First-principles data

BAl2As3 (space group P3m1) by PBE → volume 20.4 Å³/atom
B6O (space group R-3m), -2% biaxial strain in the (0001) plane by PBEsol → volume 7.0 Å³/atom; vs experiment: unstrained B6O (R-3m): volume = 7.34 Å³/atom (diffraction)